First-principles data

We ran r2SCAN+rVV10 on Sr2InO3Cl (P4/nmm) and found that its V/N is 17.2 Å3/atom. When Zn3SeS2 (Cc) is calculated with HSE06, the V/N is 21.0 Å3/atom. When ThSb (Fm-3m) is measured, the volume is 31.52 Å³/atom (diffraction). When NaCl-type ThSb is calculated with r2SCAN+rVV10, the V/N is 32.0 Å3/atom. We ran r²SCAN on LiK3Si4 (Pnma) and found that its V/N is 29.8 Å3/atom. When Mg4Ba4Li3K5H24 (R3m) is calculated with r²SCAN, the V/N is 14.2 Å3/atom. When Ba9Sb2Te6 (R-3) is calculated with r2SCAN+rVV10, the V/N is 46.5 Å3/atom. When Ga2W4C3 (P-6m2) is calculated with r²SCAN, the V/N is 12.4 Å3/atom. When Sn7Nb12O44 (P-1) is calculated with r²SCAN, the V/N is 12.2 Å3/atom. We ran rev-vdW-DF2 on BiTeI (P-3m1) and found that its V/N is 38.3 Å3/atom. When SrMn(PO4)2 (C2/m) is calculated with r2SCAN+U, the V/N is 12.2 Å3/atom. We ran r2SCAN+rVV10 on Lu14ZrTe18 (P-1) and found that its V/N is 28.7 Å3/atom. We ran r2SCAN+rVV10 on CO2BCl3 (P6_3/mmc) and found that its V/N is 22.4 Å3/atom.